With GGA-PBEsol, we obtain for a neutral oxygen vacancy in Zr₂N₂O (P2₁/m) (40-atom cell, chemical potentials of the pure elements) (remark: doubtful: it includes the strain energy of another functional's geometry) a formation energy E_f of 4.48 eV. Calculations on Si₂CGe (P3m1) with GGA-PBEsol yield a near-Fermi-level density of states (DOS, window half-width ≈ 0.2 eV) of 0.253 states/eV per atom and an average Fermi velocity of 5.425 10⁵ m/s. In experiments on undoped Sn3N4 (Fd-3m), the band gap is 1.6 eV (powder, soft X-ray absorption and emission spectroscopy). With r²SCAN, we obtain for a gallium substitutional on tin (4-fold site) in tin nitride (Sn₃N₄) (I4₁/amd) (1 in every 12 substituted) (remark: doubtful: the run may have ended in a false, metastable or unconverged electronic or spin state) a calculated widest band gap in the vicinity of the Fermi level of 1.131 eV. With RPBE, we obtain for a (11-20) slab of hexagonal MoP (8.1 Å slab) (remark: doubtful: it includes the strain energy of another functional's geometry) an E_surf of 2.29 J/m2. Calculations on a 2D form of GeAsSe with r2SCAN+D3(BJ) yield a conduction band minimum below the vacuum level of 3.72 eV. Calculations on ordered Sr₁.₅Ca₁.₅Hg₂ (Amm2) with GGA-PBEsol yield a near-Fermi-level density of states (DOS, window half-width ≈ 0.4 eV) of 0.838 states/eV per atom. Calculations on ordered Hf₁.₅Zr₀.₅N (Amm2) with rev-vdW-DF2 yield a near-Fermi-level density of states (DOS, window half-width ≈ 0.4 eV) of 0.443 states/eV per atom. When SiO2 (phase not stated) is measured, the mean surface energy is 0.3 J/m². With r2SCAN+D3(BJ), we obtain for the (001) surface of stishovite (SiO2) (P42/mnm) (5.3 Å film) an E_surf of 1.30 J/m2. Calculations on ordered Ga₀.₅Al₀.₅Sb (Pmc2₁) with SevenNet-l3i5 (machine-learned potential) yield a V/N of 30.0 Å^3/atom. In the lab, Mn0.50Zn0.50 (alloy, β1, CsCl type, Pm-3m) shows an ordered moment of 3.4 μB (for Mn, canted, total Mn moment, neutron diffraction). Calculations on the Mn-Zn compound MnZn (Pm-3m) with DFT-LDA (remark: not the ground state) yield a near-Fermi-level density of states (DOS, window half-width ≈ 0.2 eV) of 0.596 states/eV per atom, an average Fermi velocity of 2.794 10⁵ m/s, a spin polarisation in the vicinity of the Fermi level of -61.89 % and a maximum atom-resolved spin moment of 2.623 μ_B. Calculations on a (1 1 0) slab of L10-ordered MnGa (9.6 Å slab) with PBE+rVV10L (remark: doubtful: it includes the strain energy of another functional's geometry) yield an E_surf of 1.72 J/m2. With r²SCAN, we obtain for a (1 0 0) slab of alpha-TiPt (6.9 Å slab) (remark: doubtful: it includes the strain energy of another functional's geometry) an E_surf of 1.98 J/m2. Calculations on a (1 0 0) slab of ZrCuSiAs (P4/nmm) (7.3 Å slab) with RPBE yield a work function of 4.40 eV. With rev-vdW-DF2, we obtain for a cadmium substitutional on indium (next to 1 In and 3 Se) in ordered InTe₀.₅Se₀.₅ (P6₃mc) (1 in every 16 substituted) (remark: doubtful: the moment doesn't fit the electron count, so bands are partly filled on this k-mesh) a net spin magnetic moment per cell of 0.530 μ_B and a maximum atom-resolved spin moment of 0.027 μ_B. Calculations on the (001) surface of cotunnite-type SrH2 (Pnma) (10.8 Å film) with HSE06@PBE yield a calculated electronic band gap of 4.03 eV. With GGA-PBE, we obtain for the (100) surface of WGeSi (I4mm) (8.1 Å film) a work function of 4.87 eV. With DFT-LDA, we obtain for titanium tin sulfide (Ti₃SnS₈) (P-3m1) a near-Fermi-level density of states (DOS, window half-width ≈ 0.4 eV) of 0.225 states/eV per atom. Experiment gives ThS (Fm-3m) a work function of 3.4 eV (Richardson value, A = 100 A/cm2K2, thermionic emission). Calculations on a (1 1 0) slab of rock-salt ThS (4.0 Å slab) with GGA-PBEsol yield a work function of 3.10 eV. With HSE06@PBE, we obtain for a neutral Nb interstitial in LaYNb2O8 (C2) (24-atom cell) a calculated widest band gap in the vicinity of the Fermi level of 3.266 eV, a calculated ε(lowest unoccupied) − ε(highest occupied) of 1.082 eV, a net spin magnetic moment per cell of 1 μ_B and a maximum atom-resolved spin moment of 0.323 μ_B. With GGA-PBEsol, we obtain for a neutral carbon vacancy in Hf₃C₂N (I4/mmm) (30-atom cell, chemical potentials of the pure elements) a formation energy E_f of 1.53 eV. With r2SCAN+D3(BJ), we obtain for a 2D form of ordered GaSe₀.₂₅S₀.₇₅ (Cm) (number of layers: 1) a calculated minimum vertical band gap of 2.894 eV. Calculations on a germanium substitutional on silicon (site 2 of 2) in LaSi₂TaO₈ (I-4m2) (1 in every 6 substituted) with GGA-PBE (remark: doubtful) yield an energy of substitution of 3.32 eV. Calculations on Sc3InGaN5 (Cm) with r²SCAN (remark: doubtful: it includes the strain energy of another functional's geometry) yield a Sc₃In₂N₅–Sc₃Ga₂N₅ mixing energy (C2/m endmembers as reference) of 13.49 meV atom⁻¹. With PET-OMat-S (machine-learned potential), we obtain for chromium manganese vanadium oxide (Cr₄MnVO₈) (F-43m) (remark: not the ground state) a K0 of 153 GPa.